Formula, Symmetry, Case, Theory, Remark, ω_max(Γ) [cm⁻¹], expt.
GeN2Zn, "R3m, no. 160", -, PET-OMAD-S+D3(BJ) (machine-learned potential), without LO-TO splitting, 779, "GeN2Zn (Pna21): highest zone-centre phonon 785.9 cm⁻¹ (single crystal, polarized micro-Raman)"
Al3As2Sb, "I-4m2, no. 119", -, MACE-MPA-0 (machine-learned potential), without LO-TO splitting, 326, -
SeTeW, "P-6m2, no. 187", "+1% (0001) biaxial strain, out-of-plane dimension fixed", rev-vdW-DF2, without LO-TO splitting, 283, -
Ta2Zr, "Fmmm, no. 69", -, PBE, without LO-TO splitting, 140, -
Li2O, Fm-3m, -, PBE, without LO-TO splitting, 522, "highest zone-centre phonon 520 cm⁻¹ (antifluorite, powder, Raman spectroscopy)"
MoOS, F-43m, +3.6% shear strain between [001] and [110], PBE, without LO-TO splitting, 389, -
Lu2MgO4, "I4/mmm, no. 139", -, SevenNet-l3i5 (machine-learned potential), without LO-TO splitting, 894, -
HfPd2, "I4/mmm, no. 139", +2.4% biaxial strain parallel to (001), r2SCAN, without LO-TO splitting, 192, -